We ran r2SCAN on copper protactinium selenide (Cu₃PaSe₄) in P4̄3m and found that its magnetic moment per atom is 0.00 μ_B/atom.
When KBaBN2 in Cmcm is calculated with r2SCAN, the formation enthalpy is -0.97 eV/atom.
We ran r2SCAN on the Tb-Al compound TbAl₂ in P6/mmm (remark: 4f moments left out) and found that its magnetic moment per atom is 0.00 μ_B/atom. As measured, TbAl2 (C15, Fd-3m) has a saturation moment per atom of 2.7 μB.
When lanthanum nitride (LaN) in R3m is calculated with BEEF-vdW, the volume per atom is 19.0 Å3/atom. Experimentally, LaN (Fm-3m) has a volume of 18.62 Å³/atom (diffraction).